* In2AlNP2 [Pm, #6]: MACE-MPA-0 (machine-learned potential) bulk modulus 79 GPa
* CrFeTe2 [P3m1]: PET-OMat-S (machine-learned potential) bulk modulus 50 GPa
* zinc-blende gallium arsenide [F-43m, #216]: GFN1-xTB (tight binding) bulk modulus 56 GPa [lab value: bulk modulus = 76 GPa (polycrystal, 298 K)]
* Zn5SeTe4 [I-4]: DFT-PBEsol bulk modulus 52 GPa
* ordered In0.5Al0.5B2N3 [Cm, #8]: MACE-MPA-0 (machine-learned potential) bulk modulus 245 GPa
* Li2SbAsO6 [R3, #146]: SevenNet-l3i5 (machine-learned potential) bulk modulus 78 GPa
* K2BiSbO6 [R3]: DFT (LDA) bulk modulus 72 GPa
* Hf2S3Se [Cm]: PET-OMAD-S+D3(BJ) (machine-learned potential) bulk modulus 46 GPa
* Pb3SiSn4 [Cm, #8]: PET-OMat-S (machine-learned potential) bulk modulus 32 GPa
* MgSiO3 (magnesium metasilicate) [R3c, #161]: SevenNet-l3i5+D3(BJ) (machine-learned potential) bulk modulus 224 GPa [lab value: MgSiO3 (perovskite, Pnma): bulk modulus = 260 GPa (isothermal, pressure derivative assumed 4.0, static compression)]
* Si4Ge3C [P-43m]: GFN1-xTB (tight binding) bulk modulus 100 GPa
* ordered Cd0.5Zn0.5O [P-4m2, #115]: DFT-PBEsol bulk modulus 123 GPa
* Pt10AuAlAsP [Pmm2]: PET-MAD-S 1.6 (machine-learned potential) bulk modulus 195 GPa
* B2PN [P-4m2]: DFT (LDA) bulk modulus 242 GPa
* cubic gallium phosphide: PET-MAD-S 1.6+D3(BJ) (machine-learned potential) bulk modulus 81 GPa [lab value: bulk modulus = 88.7 GPa (zincblende)]
* SnGeO4 [Cmmm]: rigid-ion Morse (force field) bulk modulus 247 GPa
* ordered InGa0.5Al0.5O3 [R-3, #148]: DFT-PBEsol bulk modulus 158 GPa
* half-Heusler NiYSb: DFT-PBE bulk modulus 91 GPa
* TaP (tantalum phosphide) [P-6m2, #187]: PET-OMAD-S (machine-learned potential) bulk modulus 198 GPa [lab value: TaP (I41md): bulk modulus = 225 GPa (synchrotron XRD in a diamond anvil cell)]
* NbTaC [P3m1, #156]: DFT-PBEsol bulk modulus 254 GPa
* Cu2AgNi [P4mm, #99]: MACE-MPA-0 (machine-learned potential) bulk modulus 125 GPa
* ordered Hf2.5Ti0.5MoN2 [C2, #5]: PET-OMAD-S (machine-learned potential) bulk modulus 185 GPa
* ordered Sn0.25Ge0.25Si0.5O2 [Pm, #6]: MACE-MPA-0+D3(BJ) (machine-learned potential) bulk modulus 240 GPa
* ordered Ba0.5Sr0.5 [Pm-3m, #221]: DFT-r2SCAN bulk modulus 9 GPa